Task: estimate the DD-r²SCANH result for cubic double perovskite Ba₂BiTaO₆.
Answer: computed electronic band gap 4.20 eV
In the lab, Ba2BiTaO6 (R-3) shows a band gap of 3.2 eV (film, 40 nm, optical absorption).